Calculated properties

SevenNet-0 (machine-learned potential) gives EuPb3Te4 (Pm-3m) a modulus of rigidity (Hill average) of 19.47 GPa, a Young's modulus (Voigt–Reuss–Hill average) of 49.67 GPa, an elastic stiffness constant C$_{11}$ of 91.68 GPa, an elastic stiffness constant C$_{12}$ of 9.40 GPa, an elastic stiffness constant C$_{44}$ of 11.18 GPa and a polycrystalline Poisson's ratio ν (Hill average) of 0.275.
PBE+D3(BJ) predicts that a two-dimensional structure of ordered InSe$_{0.5}$S$_{0.5}$ (P3m1) (number of layers: 2) (remark: doubtful) has an ionization energy of 6.04 eV.
PBEsol predicts that the (100) surface of SiO2 (P21) (4.4 Å film) has an average nearest-neighbor distance of 1.633 Å, a film thickness measured between the outermost atomic centers of 2.276 Å and a shortest interatomic contact of 1.613 Å.
SevenNet-l3i5+D3(BJ) (machine-learned potential) predicts that the (100) surface of ZrO2 (P42/nmc) (9.0 Å film) has a surface energy of 1.68 J m⁻². When ZrO2 (tetragonal, P42/nmc) is measured, the mean surface energy is 0.9 J/m² (nanostructure, surface enthalpy, nanocrystalline samples, area from XRD crystallite size, oxide melt solution calorimetry).
PBEsol gives In-site Ge in a sheet of indium(II) sulfide (InS) (25% Ge-doped) a calculated widest band gap in the vicinity of the Fermi level of 0.252 eV and a calculated HOMO-LUMO gap of 0.000 eV.
r2SCAN+D3(BJ) predicts that Cd substituting for In (site 1 of 2) in gamma-InSe (R3m) (1 in 14) has a calculated widest band gap in the vicinity of the Fermi level of 0.623 eV and a calculated HOMO-LUMO gap of 0.000 eV. As measured, undoped InSe (R3m) has a band gap of 1.35 eV (at an unstated temperature, from exciton peaks in transmission).
PET-MAD-S 1.6 (machine-learned potential) predicts that AgH$_4$Li$_3$Pd$_2$ (Amm2) has a V/N of 10.3 Å³/atom.
r2SCAN gives As-site Se (next to 3 Ga and 1 In) in As$_2$Ga$_4$In$_3$P$_5$ (Cm) (1 of 4 replaced) a calculated widest band gap in the vicinity of the Fermi level of 1.067 eV and a calculated HOMO-LUMO gap of 0.000 eV.
r2SCAN+rVV10 predicts that CaMnSi (P4/nmm) has a magnetic moment of 0.77 μB/atom.
PBE predicts that the (001) surface of Sr2CuO4 (I4/mmm) (18.1 Å film) (remark: doubtful) has a mean density of states in a window of roughly ±0.2 eV centred on E$_F$ of 0.332 states/eV per atom.
PBEsol predicts that a (110) film of ScNbGa2 (about 8 Å thick, with Hf for the outermost Nb) has an electron work function of 3.69 eV.
PBE gives the (010) surface of O$_4$VW (Cmmm) (6.9 Å thin film) a calculated energy band gap of 0.00 eV.